Heusler ScPd2Sn (Fm-3m), +1% uniaxial strain along [001]
functional: DFT (PBEsol)
volume per atom: 17.1 Å³ per atom
experimental value: unstrained ScPd2Sn (Fm-3m): volume = 17.19 Å³/atom (diffraction)

ordered MnFeHf0.5Zr0.5Si2 (C222), shear strain of +3.6% between the [010] and [001] directions
functional: SevenNet-0 (machine-learned potential)
remark: doubtful: it relaxed to a cell whose proportions differ from the given one's by over 8%
strain energy: 3.412 meV/atom
shear component of the stress tensor: 2.184 GPa

Cs2Na2CdP2 (R-3m)
functional: SCAN+rVV10
heat of formation: -0.39 eV atom⁻¹

ordered Hg0.5Cd0.5S0.5Se0.5 (P63mc), fixed HgZnSSe cell
functional: DFT (r2SCAN)
calculated minimum direct band gap: 0.383 eV

Zr-Ir-Cu compound Zr4IrCu (Cmmm)
functional: HISS
mean density of states in a window of roughly ±0.2 eV centred on EF: 0.416 states/eV per atom

Li3NbO4 (lithium niobium oxide) (I-42m)
functional: DFT (PBEsol)
lowest zone-center optical phonon frequency (negative if imaginary): 245.5 cm-1
ε∞ (isotropic average): 3.230
long-wavelength index of refraction (isotropic average): 1.797
ne − no: -0.013

ScHfN (scandium hafnium nitride) (P-6m2)
functional: r²SCAN+D3(BJ)-ATM
heat of formation: -1.40 eV atom⁻¹

As2SSe2 (R-3m)
functional: rVV10
remark: doubtful: the gap is so narrow that the bands may be inverted
effective mass of electrons: 0.11 m₀

SrMgTe2 (R-3m)
functional: WC
hole effective mass mh* harmonically averaged over directions: 0.294 m₀

Ca-Mg-Ag compound CaMg2Ag2 (I4/mmm), +2% biaxial strain in (100), no Poisson relaxation
functional: DFT (r2SCAN)
mean nearest-neighbour (NN) spacing: 2.908 Å
min. Ag–1NN distance: 2.750 Å
distance from Ag to its farthest first-shell neighbor: 2.843 Å

Ti-Rh-Ni compound Ti2RhNi (P4/mmm), fixed Sc2RhNi cell
functional: MS-PBEl
calculated Eg: 0.00 eV

Ba2SrLa3N3O3 (Cm)
functional: DFT (PBEsol)
remark: doubtful: it relaxed to a cell whose proportions differ from the given one's by over 8%
aggregate compressional wave velocity VP: 4.377 km s⁻¹
polycrystalline transverse sound velocity: 1.764 km s⁻¹
elastic Debye temperature θD: 223.6 K

BeHg2MgTe4 (I-4)
functional: TASK
hole effective mass mh* harmonically averaged over directions: 0.292 m₀

ordered Hg0.25Mg0.75S0.5Se0.5 (Pmm2)
functional: DFT (r2SCAN)
volume per atom: 25.2 Å³ per atom

SnGeSi (C2/m)
functional: PET-OMat-S (machine-learned potential)
lattice thermal conductivity (κxx + κyy + κzz)/3 at 300 K: 21.27 W/(m·K)
orientation-averaged phonon thermal conductivity at 300 K for isotopically pure material: 22.90 W/(m·K)

Sc-Co-Al-Sn compound Sc3CoAl3Sn2 (P-62m)
functional: DFT (r2SCAN)
heat of formation: -0.61 eV atom⁻¹

InHf2Ti (P4/mmm)
functional: r²SCAN+SOC
calculated Eg: 0.00 eV

MgYZn4 (P6/mmm)
functional: optPBE-vdW
heat of formation: -0.32 eV atom⁻¹

Ba2Sc2P2C (I4/mmm), fixed Ba2Sc2P2O cell
functional: DFT (r2SCAN)
mean density of states in a window of roughly ±0.2 eV centred on EF: 0.259 states/eV per atom

Ir-Ni compound IrNi (P4/mmm), fixed IrRh cell
functional: optB86b-vdW
magnetic moment: 0.00 μB/atom

AgRhS2 (silver rhodium sulfide) (P3m1)
functional: SOGGA
calculated Eg: 0.49 eV

Al4N3P (Pm), under biaxial strain of +3% in the (001) plane
functional: HISS
volume per atom: 12.8 Å³ per atom

Hf2NbInC (P4/mmm)
functional: hybrid DFT (HSE06)
heat of formation: -0.46 eV atom⁻¹

Sr-Mg-Cu compound SrMg2Cu (R3m)
functional: WC
remark: doubtful: it includes the strain energy of another functional's geometry
heat of formation: 0.01 eV atom⁻¹

Zr-Zn compound Zr5Zn (P4/mmm)
functional: HISS
lowest zone-center optical phonon frequency (negative if imaginary): 83.65 cm-1

In3Ga3Sb2As3P (Cm)
functional: PET-MAD-S 1.6 (machine-learned potential)
compression modulus: 55 GPa

ordered Al0.25Ga0.75N (Pmm2)
functional: DD-r²SCANH
calculated minimum direct band gap: 4.168 eV
experimental value: Al0.25Ga0.75N (alloy, P63mc): band gap = 3.95 eV (film, 106 nm, 300 K, spectroscopic ellipsometry)

ordered BeZnTe0.5Se1.5 (Pm)
functional: evGW@r²SCAN
calculated Eg: 3.09 eV

fluorite-type LaH2
functional: SevenNet-l3i5 (machine-learned potential)
heat of formation: -0.63 eV atom⁻¹
experimental value: formation enthalpy = -201.3 kJ/mol (cubic, 298 K)

rock-salt ScS (Fm-3m)
functional: DFT (r2SCAN)
mean density of states in a window of roughly ±0.4 eV centred on EF: 0.520 states/eV per atom

W-Cu-Al compound WCuAl4 (P4/mmm)
functional: DFT (r2SCAN)
volume per atom: 17.0 Å³ per atom

HfNbN2 (Pmma)
functional: hybrid DFT (HSE06)
calculated Eg: 0.00 eV